crystal  symmetry  measured  method  remark  result
Co3Al2Si4  P-3m1  -  r2SCAN, for the best-conducting or the mean polarisation  above a zero of ε1 at 2.52 eV that is too damped to count  lowest plasmon energy for the most conductive or the average polarisation 19.63 eV
Cu2MgSnSe4  I-42m  -  HSE06 hybrid DFT  -  calculated energy gap 0.98 eV
defect chalcopyrite zinc selenogallate  I-4, #82  -  perturbation theory for the dielectric response (r2SCAN)  -  clamped-ion dielectric constant ε_∞ for polaron modeling 6.83
AgAu3O6  Pc, #7  -  r2SCAN+rVV10  -  average volume per atom 12.8 Å³ per atom
TeO2  I41/a  TeO2 (P41212): cohesive energy 3.57 eV per atom (heats of formation); TeO2 (phase not stated): density 5.91 g/cm³ (one of two forms listed, form not named)  r2SCAN+rVV10  -  ρ 6.02 g cm⁻³; ΔE vs. competing phases 42 meV per atom; cohesion energy 3.81 eV/atom
CsAlGeS4  I-4, #82  -  r2SCAN+rVV10  -  minimum optical phonon frequency at q = 0 7 1/cm; maximum zone-center phonon frequency with LO-TO splitting 517 1/cm; average polar-mode frequency ⟨ω⟩ 7 1/cm
ZnAl  P-6m2  -  DFT (PBEsol)  -  heat of formation 0.04 eV/atom
KNaSiF6 (sodium potassium fluorosilicate)  F-43m, #216  -  HSE06 hybrid DFT  -  calculated smallest valence-to-conduction band separation at the same k-point 9.72 eV
NaCl3 (sodium trichloride)  Pnma, #62  -  r2SCAN meta-GGA  -  heat of formation -1.03 eV/atom
BaNdBi6  Fm-3m, #225  -  r2SCAN+rVV10  -  heat of formation -0.53 eV/atom
CaPtN  Amm2, #38  -  r2SCAN+rVV10  -  calculated energy gap 0.00 eV
NaSnF  P4/mmm, #123  -  r2SCAN+rVV10, for the best-conducting or the mean polarisation  -  lowest plasmon energy for the most conductive or the average polarisation 8.24 eV
Rb2PbSb4Te8  P2/m, #10  -  r2SCAN+rVV10  -  ρ 5.82 g cm⁻³; ΔE vs. competing phases 20 meV per atom; cohesion energy 2.81 eV/atom
Y2CBi  P63/mmc, #194  -  r2SCAN meta-GGA  -  heat of formation -0.73 eV/atom
SrGa2SnO6  R-3  -  HSE06 hybrid DFT  -  calculated energy gap 4.91 eV
Cs6PdAu4H18  I4/mmm, #139  -  a learned potential, harmonic, on a structure that the potential relaxed and DFT didn't  -  MLIP-predicted lowest ω_opt(Γ) (< 0 if imaginary) 27 1/cm; highest Γ-point phonon frequency without LO-TO splitting (machine-learning potential) 2096 1/cm; lowest phonon frequency at cell-doubling wavevectors from a machine-learning potential (negative if imaginary) 15 1/cm; largest imaginary phonon frequency from a machine-learning potential (given as negative, 0 if none) 0 1/cm; upper limit of the phonon spectrum predicted by an ML potential 2098 1/cm; average phonon frequency from a machine-learning interatomic potential 685 1/cm
LiInO2 (lithium indate)  R-3m, #166  LiInO2 (tetragonal, I41/amd): band gap 4.0 eV (powder, UV-vis diffuse reflectance)  HSE06 hybrid DFT  -  calculated energy gap 4.04 eV
Sc2OTe2  I4/mmm, #139  -  a learned potential, which relaxed it where DFT didn't  -  MLIP-relaxed volume 24.73 Å³ per atom; formation energy after relaxation with a machine-learned potential only -2.058 eV/atom; MLIP E_hull (MLIP-relaxed structure) 208 meV per atom
gamma-manganese monosulfide  -  -  r2SCAN+rVV10  -  m*_DOS,e 3.22 m_0; lightest principal electron mass 1.50 m_0; m*_e along the heaviest axis 5.64 m_0; vertical energy gap from the conduction band edge to the next band up 0.11 eV; density of states effective mass of holes m_dh 5.53 m_0; hole effective mass in the lightest direction 3.40 m_0
TiS  P63/mmc  -  r2SCAN+rVV10, from the Fermi surface  -  mean plasma energy ħω_p 3.36 eV
FrPb2Ta3O10  Amm2  -  r2SCAN meta-GGA  -  net magnetic moment μ 0.00 μB per atom
LuBiTe  P4/nmm, #129  -  rev-vdW-DF2  -  average volume per atom 28.6 Å³ per atom
Na2PdCl5  C2/m, #12  -  r2SCAN+rVV10  -  heat of formation -1.38 eV/atom
CoO2H (cobalt(III) oxyhydroxide)  Pnnm, #58  CoO2H (P63/mmc): volume 7.77 Å³/atom (diffraction)  r2SCAN+U  -  average volume per atom 6.8 Å³ per atom
La2InGaO6  P21/c  -  r2SCAN meta-GGA  -  ε(0) 24.1
KIO3  I23  KIO3 (monoclinic): density 3.89 g/cm³ (298 K)  r2SCAN meta-GGA  -  ρ 4.00 g cm⁻³; ΔE vs. competing phases 8 meV per atom; cohesion energy 3.11 eV/atom
TlIn2Br3  Cmcm, #63  -  optB86b-vdW  -  heat of formation -0.74 eV/atom
BiSeI (bismuth selenide iodide)  Pnma, #62  -  r2SCAN meta-GGA  -  ε_inf 9.26
NaBiS2  R-3m  -  r2SCAN+rVV10  -  net magnetic moment μ 0.00 μB per atom
Cs6PtTe2  Fm-3m, #225  -  r2SCAN+rVV10  -  ρ 5.07 g cm⁻³; ΔE vs. competing phases 99 meV per atom; cohesion energy 2.53 eV/atom
Zn2(NH2)Br3  Pc, #7  -  r2SCAN+rVV10  -  highest piezoelectric coupling k² for thickness-longitudinal vibration 7.2 %; piezoelectric charge coefficient d_33 along the direction of its maximum 15.5 pC/N; maximum longitudinal piezoelectric stress coefficient 0.32 C m⁻²; max. clamped-film piezoelectric constant e31,f 0.18 C m⁻²; piezoelectric voltage coefficient g_33 along the direction of its maximum 279.6 mV m/N; max. harvester FoM e31,f²/ε 0.7 GPa
Li3Zn2SbO6  C2/m, #12  -  r2SCAN meta-GGA  -  net magnetic moment μ 0.00 μB per atom